Computed values

1. tetragonal AcNbO4 in No. 88: r2SCAN+rVV10 volume 15.1 Å³ per atom
2. monoclinic Ga(NH3)2Cl3 in No. 12: r2SCAN+D4 volume 12.4 Å³ per atom
3. cubic LiPdPtAl in No. 216: GGA-PBEsol density 10.58 g/cm³, states at Fermi level 0.37 per eV per atom
4. Pt2SbTe2 in P63/mmc: r2SCAN+rVV10 spin polarisation of the current, negative for the minority spin 0.0 %, root-mean-square Fermi velocity 6.00 10⁵ m/s, lowest plasma frequency of any direction 3.64 eV, resistivity times mean free path 22.0 10⁻¹⁶ Ω m², resistivity times mean free path, along the best axis 20.9 10⁻¹⁶ Ω m², resistivity times mean free path, along the worst axis 24.8 10⁻¹⁶ Ω m²
5. rhombohedral sodium hexafluoroantimonate in No. 148: r²SCAN (remark: without LO-TO splitting) highest zone-center phonon 647 cm⁻¹
6. delafossite AuAlO2 in No. 166: r²SCAN volume 11.1 Å³ per atom
7. rhombohedral Bi2MgI2 in No. 166: rev-vdW-DF2 calculated least direct gap 0.39 eV
8. tetragonal Ba7HfSn6O21 in No. 123: a calculation of effective masses (r2SCAN on HSE06's structure, without spin-orbit coupling) distance from the holes' edge to the other spin's 0.00 eV
9. orthorhombic indium(I) bromide in No. 63: vdW-DF-cx volume 30.8 Å³ per atom; vs experimental value: volume = 32.67 Å³/atom (diffraction)
10. CaBeSi in P4/nmm: r²SCAN density 2.35 g/cm³, energy above competing phases 78 meV/atom, cohesive energy 3.86 eV/atom, states at Fermi level 0.09 per eV per atom
11. tetragonal ordered Ca2Mg0.5Hg2.5 in No. 123: r²SCAN width of the hyperbolic range of photon energy 0.00 eV, chroma C* 16, lightness L* 88, redness a* 1, yellowness b* 16, least plasma energy over polarisations 5.97 eV
12. Ti(SeO3)2 in P-3: HSE06 calculated least direct gap 4.09 eV
13. Rh2InSn2 in P-3m1: r²SCAN formation energy -0.46 eV per atom
14. antifluorite beryllium carbide: HSE06 volume 6.7 Å³ per atom; vs experimental value: volume = 6.77 Å³/atom (diffraction)
15. monoclinic Tl4SiS4 in No. 14: r2SCAN+rVV10 bulk modulus 24 GPa
16. cubic Nb3Pd in No. 223: r2SCAN, for the best-conducting or the mean polarisation (remark: above a zero of ε1 at 0.31 eV that is too damped to count) energy of the lowest plasmon for the best-conducting or the mean polarisation 9.98 eV
17. rhombohedral Na5BaPbBi in No. 160: r2SCAN with spin-orbit coupling inversion energy by r2SCAN (negative if inverted) -0.46 eV
18. tetragonal Ba2BiO4 in No. 139: r²SCAN magnetic moment 0.00 μB per atom
19. hexagonal PtAl in No. 187: GGA-PBE formation energy -0.80 eV per atom; vs experimental value: PtAl (P213): formation enthalpy = -47.95 kcal/mol (298 K)
20. TiO(C2O4) in Imm2: r2SCAN+rVV10 static dielectric constant 9.4
21. orthorhombic RbPtBi in No. 62: a learned potential, on a structure that the potential relaxed and DFT didn't volume by a learned potential, on a structure that it relaxed and DFT didn't 26.76 Å³ per atom, formation energy by a learned potential, on a structure that it relaxed and DFT didn't -0.174 eV per atom, energy above rivals by a learned potential, on a structure that it relaxed and DFT didn't 120 meV per atom
22. beta1-Cu3Al in Fm-3m: r2SCAN+rVV10 magnetic moment 0.00 μB per atom
23. SrRhPdH3 in I4mm: GGA-PBEsol formation energy -0.38 eV per atom
24. rhombohedral Mg2GaNbO6 in No. 146: r²SCAN density 4.91 g/cm³, energy above competing phases 47 meV/atom, cohesive energy 5.70 eV/atom